DFT-PBEsol gives a (001)-oriented film of ZnSnO3 (ca. 12 Å thick, outermost oxygen exchanged for sulfur) a mean distance to the closest neighbouring atom of 2.002 Å, a separation of the outermost nuclei along the surface normal of 11.49 Å and a d_NN between a substituted site and the rest of the film of 2.407 Å.

DFT-PBE gives chalcopyrite CuAlS2(110) surface (t_film = 9.4 Å) a surface energy γ of 0.49 J/m^2.

WC predicts that anosovite-type Ta3N5 has a volume per atom of 12.7 Å³ per atom. In the lab, it shows a volume of 12.73 Å³/atom (diffraction).

r2SCAN+D3(BJ) gives a neutral sulfur-on-selenium antisite defect (site 1 of 2) in Hf2SSe2Te (P3m1) (24-atom supercell, elemental reference states) a ΔE_f of -0.45 eV.

DFT-r2SCAN gives AgCoAlO3 (Imm2) (remark: not the ground state) a largest atomic spin magnetic moment of 2.443 Bohr magnetons.

PBE+D3(BJ) predicts that Mo4S4SeTe3 (P3m1) has a calculated energy of the lowest unoccupied state relative to the highest occupied state of 0.068 eV.

DFT (LDA) gives ordered Ge0.25Si0.75O2(010) surface (Immm) (t_film = 9.0 Å) (remark: doubtful: it includes the strain energy of another functional's geometry) a surface energy γ of 1.66 J/m^2.

WC predicts that CrSi2-type NbGe2 has a DOS within ~0.4 eV of E_F of 0.357 states/eV per atom.

rVV10 gives a two-dimensional (2D) nanosheet of 2H-SnS2 (2 ML) a calculated electronic band gap of 1.35 eV. Experiment gives SnS2 (P-3m1) a band gap of 2.27 eV (monolayer).

MACE-MPA-0 (machine-learned potential) gives Cd2ZnS2Se(11-20) surface (P3m1) (t_film = 4.1 Å) a surface energy γ of 0.20 J/m^2.

DFT-r2SCAN predicts that Ge substituting for N (site 1 of 3) in In2Al2N3P (Pmm2) (8.33% Ge) has a lattice parameter along the a axis of 3.432 Å, a lattice constant b of 3.569 Å, a cell parameter along the c axis of 10.19 Å, an avg. dopant–NN distance (4 neighbors) of 2.378 Å and a change in average atomic volume of 4.728 %.

DFT-r2SCAN predicts that HfSnO4 (P-4m2) has a lattice parameter along the a axis of 3.560 Å and a cell parameter along the c axis of 5.324 Å.